Calculated properties

* NdCd (space group Pm-3m): r²SCAN average volume per atom 28.4 Å³ per atom
* In$_4$GeSb$_2$Te (space group I-42m, No. 121): r²SCAN average volume per atom 34.0 Å³ per atom
* Pt$_2$AlCrO$_8$ (space group Immm, No. 71): r2SCAN+U average volume per atom 10.0 Å³ per atom
* orthorhombic magnesium silicon nitride (space group Pna2$_1$, No. 33): r²SCAN average volume per atom 10.6 Å³ per atom
* Li$_{12}$ZnFe$_3$(HPO$_4$)$_4$(PO$_4$)$_4$ (space group P-1, No. 2): r2SCAN+U average volume per atom 9.4 Å³ per atom
* BaRhIn2 (space group Cmcm): r²SCAN average volume per atom 26.1 Å³ per atom
* anosovite-type tritantalum pentanitride: r2SCAN+rVV10 average volume per atom 12.7 Å³ per atom [experiment: volume = 12.73 Å³/atom (diffraction)]
* Ag$_{16}$Ga$_7$Al$_8$BSe$_{32}$ (space group I-4, No. 82): HSEsol average volume per atom 23.7 Å³ per atom
* lithium nickel vanadate (LiNiVO$_4$) (space group P4$_3$22, No. 95): r2SCAN+U average volume per atom 9.8 Å³ per atom
* Ag$_2$Ga$_2$SeS$_3$ (space group C2, No. 5): r²SCAN average volume per atom 22.3 Å³ per atom
* SrCaLaBiO$_6$ (space group Pc, No. 7): r2SCAN+rVV10 average volume per atom 14.7 Å³ per atom
* cubic perovskite lead(II) titanate: r²SCAN average volume per atom 12.2 Å³ per atom [experiment: PbTiO3 (P4mm): volume = 12.63 Å³/atom (diffraction)]
* V2GaC (space group P63/mmc): revTPSS average volume per atom 11.7 Å³ per atom
* Hg2Ge2Sb3P (space group C2): r2SCAN+rVV10 average volume per atom 28.5 Å³ per atom
* Sc$_3$Sb$_2$ (space group P4/nmm, No. 129): r2SCAN+rVV10 average volume per atom 23.9 Å³ per atom
* Pd8C (space group Fm-3m), no spin: r²SCAN average volume per atom 14.2 Å³ per atom
* LaNiSn$_2$ (space group Cmcm, No. 63): r²SCAN average volume per atom 23.6 Å³ per atom
* Ba$_4$Nb$_2$WO$_{12}$ (space group R3m, No. 160): r2SCAN+rVV10 average volume per atom 14.1 Å³ per atom
* LuCrO$_4$ (space group I4$_1$/amd, No. 141): HSE06 average volume per atom 12.7 Å³ per atom [experiment: volume = 12.71 Å³/atom (diffraction)]
* SrV$_8$O$_{18}$ (space group P2/c, No. 13): r2SCAN+U average volume per atom 12.5 Å³ per atom
* Ni$_5$Pt$_4$ (space group I4/mmm, No. 139): r²SCAN average volume per atom 12.9 Å³ per atom
* La$_5$B$_2$ (space group C2/c, No. 15), without spin polarization: r²SCAN average volume per atom 27.0 Å³ per atom
* BaS$_4$O$_{13}$ (space group C2/c, No. 15): r²SCAN average volume per atom 14.6 Å³ per atom
* Nb$_5$SiB$_2$ (space group I4/mcm, No. 140): r²SCAN average volume per atom 14.2 Å³ per atom
* Pt$_2$Cu$_3$ (space group R-3m, No. 166): r²SCAN average volume per atom 13.3 Å³ per atom
* LaCu$_3$ (space group R-3m, No. 166): r²SCAN average volume per atom 16.9 Å³ per atom
* HfGe$_2$O$_6$ (space group C2/c, No. 15): r²SCAN average volume per atom 14.0 Å³ per atom
* Bi$_2$AsS$_2$ (space group C2/m, No. 12): r2SCAN+rVV10 average volume per atom 25.8 Å³ per atom
* Hf4CuGe4 (space group Pnma): r²SCAN average volume per atom 17.6 Å³ per atom
* HgAu2SnTe3S (space group Cm): r2SCAN+rVV10 average volume per atom 29.9 Å³ per atom
* Mg3(BO3)F3 (space group P63/m): r2SCAN+rVV10 average volume per atom 10.3 Å³ per atom [experiment: volume = 10.41 Å³/atom (diffraction)]
* Ba$_2$Ta$_2$O$_7$ (space group Cmcm, No. 63): r²SCAN average volume per atom 14.8 Å³ per atom